V2W3N5 (P-6m2) | DFT (PBEsol) | electronic DOS in a window of about ±0.2 eV centered on the Fermi energy 0.422 states/eV per atom | Voigt–Reuss–Hill shear modulus 237.1 GPa | Hill-averaged Young's modulus 589.0 GPa | c11 705.1 GPa | c12 178.4 GPa | c13 209.7 GPa
TaAgCu4 (F-43m) | MS1 | electronic DOS in a window of about ±0.2 eV centered on the Fermi energy 0.217 states/eV per atom
Zr2CN (Pmmn), on the lattice of Nb2CN | r2SCAN+SOC | electronic DOS in a window of about ±0.2 eV centered on the Fermi energy 0.180 states/eV per atom
L12 NiAu3 (Pm-3m) | DFT-LDA (remark: doubtful) | electronic DOS in a window of about ±0.2 eV centered on the Fermi energy 0.559 states/eV per atom | ⟨v_F⟩ 5.165 10⁵ m/s
fct CoPt, +2.4% [110] uniaxial strain | BEEF-vdW | electronic DOS in a window of about ±0.2 eV centered on the Fermi energy 1.164 states/eV per atom | ⟨v_F⟩ 3.606 10⁵ m/s | DOS spin polarization near E_F -67.26 % | max. atomic spin moment m_s 1.948 μB | energy relative to the unstrained structure 4.159 meV/atom | uniaxial stress (tension positive) 4.104 GPa [measured: CoPt (P4/mmm): ordered moment 1.7 μB (for Co, on a powder)]
NbPt2Ni (I-4m2) | DFT (PBEsol) | electronic DOS in a window of about ±0.2 eV centered on the Fermi energy 0.511 states/eV per atom | ⟨v_F⟩ 4.158 10⁵ m/s | Voigt–Reuss–Hill shear modulus 104.3 GPa | Hill-averaged Young's modulus 276.7 GPa | c11 356.6 GPa | c12 233.9 GPa
MgAl2Si2 (P-3m1) | DFT (PBEsol) | electronic DOS in a window of about ±0.2 eV centered on the Fermi energy 0.189 states/eV per atom | free-carrier plasma energy averaged over all directions 2.973 eV | basal-plane Drude plasma energy ħω_p 3.079 eV | intraband plasma frequency ω_p (E ∥ c) 2.747 eV | directionally averaged resistivity–mean free path product 33.65 10⁻¹⁶ Ω m² | basal-plane ρλ 32.39 10⁻¹⁶ Ω m²
MnCuZn6 (P4/mmm), +2% biaxial strain in the (001) plane | hybrid DFT (HSE06) | electronic DOS in a window of about ±0.2 eV centered on the Fermi energy 0.218 states/eV per atom | max. atomic spin moment m_s 4.216 μB | mean in-plane normal stress in the tension-positive convention 1.032 GPa